First-principles data

Ir2CdSe4 [Fd-3m, no. 227], temperature: 300, grain: 50 by HSE06 => lattice thermal conductivity in its best direction at 300 K by the Boltzmann equation in HSE06 18.78 W/(m K), mean lattice thermal conductivity with one isotope of each element at 300 K by the Boltzmann equation in HSE06 19.27 W/(m K), share of the heat-carrying phonons' scattering that is by four-phonon collisions at 300 K by the Boltzmann equation in HSE06 5.6 %, free path beyond which half of the heat is carried at 300 K by the Boltzmann equation in HSE06 226.9 nm, lattice thermal conductivity along a at 300 K by the Boltzmann equation in HSE06 18.78 W/(m K), lattice thermal conductivity along b at 300 K by the Boltzmann equation in HSE06 18.78 W/(m K)
PdCuO2 [I4122, no. 98], temperature: 300 by HSE06 (remark: without scattering by spins) => lattice thermal conductivity in its best direction at 300 K by the Boltzmann equation in HSE06 77.71 W/(m K), mean lattice thermal conductivity with one isotope of each element at 300 K by the Boltzmann equation in HSE06 80.93 W/(m K), lattice thermal conductivity along a at 300 K by the Boltzmann equation in HSE06 77.71 W/(m K), lattice thermal conductivity along b at 300 K by the Boltzmann equation in HSE06 77.71 W/(m K), lattice thermal conductivity along c at 300 K by the Boltzmann equation in HSE06 71.92 W/(m K)
V6Ti4TlCsO24 [R-3, no. 148], temperature: 300 by HSE06 => lattice thermal conductivity in its best direction at 300 K by the Boltzmann equation in HSE06 1.50 W/(m K), mean lattice thermal conductivity with one isotope of each element at 300 K by the Boltzmann equation in HSE06 1.48 W/(m K), share of the heat-carrying phonons' scattering that is by four-phonon collisions at 300 K by the Boltzmann equation in HSE06 17.9 %, free path beyond which half of the heat is carried at 300 K by the Boltzmann equation in HSE06 1.5 nm, lattice thermal conductivity along a at 300 K by the Boltzmann equation in HSE06 1.47 W/(m K), lattice thermal conductivity along b at 300 K by the Boltzmann equation in HSE06 1.47 W/(m K)
WBa2O5 [Pnma, no. 62], temperature: 300 by HSE06 => lattice thermal conductivity in its best direction at 300 K by the Boltzmann equation in HSE06 2.11 W/(m K), mean lattice thermal conductivity with one isotope of each element at 300 K by the Boltzmann equation in HSE06 1.34 W/(m K), share of the heat-carrying phonons' scattering that is by four-phonon collisions at 300 K by the Boltzmann equation in HSE06 10.7 %, free path beyond which half of the heat is carried at 300 K by the Boltzmann equation in HSE06 2.8 nm, lattice thermal conductivity along a at 300 K by the Boltzmann equation in HSE06 0.99 W/(m K), lattice thermal conductivity along b at 300 K by the Boltzmann equation in HSE06 2.11 W/(m K)
Be2MgO3 [Imm2, no. 44], temperature: 300 by HSE06 => lattice thermal conductivity in its best direction at 300 K by the Boltzmann equation in HSE06 62.03 W/(m K), mean lattice thermal conductivity with one isotope of each element at 300 K by the Boltzmann equation in HSE06 49.30 W/(m K), share of the heat-carrying phonons' scattering that is by four-phonon collisions at 300 K by the Boltzmann equation in HSE06 2.8 %, free path beyond which half of the heat is carried at 300 K by the Boltzmann equation in HSE06 50.0 nm, lattice thermal conductivity along a at 300 K by the Boltzmann equation in HSE06 41.14 W/(m K), lattice thermal conductivity along b at 300 K by the Boltzmann equation in HSE06 62.03 W/(m K)
AcOF [F-43m], temperature: 300 by HSE06 => lattice thermal conductivity in its best direction at 300 K by the Boltzmann equation in HSE06 9.97 W/(m K), mean lattice thermal conductivity with one isotope of each element at 300 K by the Boltzmann equation in HSE06 9.97 W/(m K), share of the heat-carrying phonons' scattering that is by four-phonon collisions at 300 K by the Boltzmann equation in HSE06 6.2 %, free path beyond which half of the heat is carried at 300 K by the Boltzmann equation in HSE06 41.8 nm, lattice thermal conductivity along a at 300 K by the Boltzmann equation in HSE06 9.97 W/(m K), lattice thermal conductivity along b at 300 K by the Boltzmann equation in HSE06 9.97 W/(m K)
MoLu2O6 [P2/c, no. 13], temperature: 300 by HSE06 => lattice thermal conductivity in its best direction at 300 K by the Boltzmann equation in HSE06 4.42 W/(m K), mean lattice thermal conductivity with one isotope of each element at 300 K by the Boltzmann equation in HSE06 3.73 W/(m K), share of the heat-carrying phonons' scattering that is by four-phonon collisions at 300 K by the Boltzmann equation in HSE06 4.6 %, free path beyond which half of the heat is carried at 300 K by the Boltzmann equation in HSE06 35.0 nm, lattice thermal conductivity along a at 300 K by the Boltzmann equation in HSE06 3.31 W/(m K), lattice thermal conductivity along b at 300 K by the Boltzmann equation in HSE06 4.42 W/(m K)
ZnAl2GeN4 [I-42m] by HSE06 => lattice thermal conductivity in its best direction at 300 K by the Boltzmann equation in HSE06 83.46 W/(m K)
InGa4N5 [I-4], temperature: 300 by HSE06 => lattice thermal conductivity in its best direction at 300 K by the Boltzmann equation in HSE06 84.52 W/(m K), mean lattice thermal conductivity with one isotope of each element at 300 K by the Boltzmann equation in HSE06 93.60 W/(m K), share of the heat-carrying phonons' scattering that is by four-phonon collisions at 300 K by the Boltzmann equation in HSE06 3.7 %, free path beyond which half of the heat is carried at 300 K by the Boltzmann equation in HSE06 321.6 nm, lattice thermal conductivity along a at 300 K by the Boltzmann equation in HSE06 84.52 W/(m K), lattice thermal conductivity along b at 300 K by the Boltzmann equation in HSE06 84.52 W/(m K) [observed: InGa4N5 (alloy, P63mc): thermal conductivity = 4.7 W/(m K) (film, doped, 125 nm, along c, 295 K, time-domain thermoreflectance)]
magnesium oxide, temperature: 300, grain: 20 by HSE06 => lattice thermal conductivity in its best direction at 300 K by the Boltzmann equation in HSE06 54.43 W/(m K), mean lattice thermal conductivity with one isotope of each element at 300 K by the Boltzmann equation in HSE06 61.20 W/(m K), share of the heat-carrying phonons' scattering that is by four-phonon collisions at 300 K by the Boltzmann equation in HSE06 10.0 %, free path beyond which half of the heat is carried at 300 K by the Boltzmann equation in HSE06 42.0 nm, lattice thermal conductivity along a at 300 K by the Boltzmann equation in HSE06 54.43 W/(m K), lattice thermal conductivity along b at 300 K by the Boltzmann equation in HSE06 54.43 W/(m K) [observed: thermal conductivity = 36 W/(m K) (approximate value)]
Be4TeO7 [F-43m], temperature: 300 by HSE06 => lattice thermal conductivity in its best direction at 300 K by the Boltzmann equation in HSE06 73.17 W/(m K), mean lattice thermal conductivity with one isotope of each element at 300 K by the Boltzmann equation in HSE06 78.04 W/(m K), share of the heat-carrying phonons' scattering that is by four-phonon collisions at 300 K by the Boltzmann equation in HSE06 3.0 %, free path beyond which half of the heat is carried at 300 K by the Boltzmann equation in HSE06 174.8 nm, lattice thermal conductivity along a at 300 K by the Boltzmann equation in HSE06 73.17 W/(m K), lattice thermal conductivity along b at 300 K by the Boltzmann equation in HSE06 73.17 W/(m K)
Sn2ZrO6 [Cmmm, no. 65], temperature: 300 by HSE06 => lattice thermal conductivity in its best direction at 300 K by the Boltzmann equation in HSE06 39.10 W/(m K), mean lattice thermal conductivity with one isotope of each element at 300 K by the Boltzmann equation in HSE06 29.18 W/(m K), share of the heat-carrying phonons' scattering that is by four-phonon collisions at 300 K by the Boltzmann equation in HSE06 4.0 %, free path beyond which half of the heat is carried at 300 K by the Boltzmann equation in HSE06 65.2 nm, lattice thermal conductivity along a at 300 K by the Boltzmann equation in HSE06 22.89 W/(m K), lattice thermal conductivity along b at 300 K by the Boltzmann equation in HSE06 22.83 W/(m K)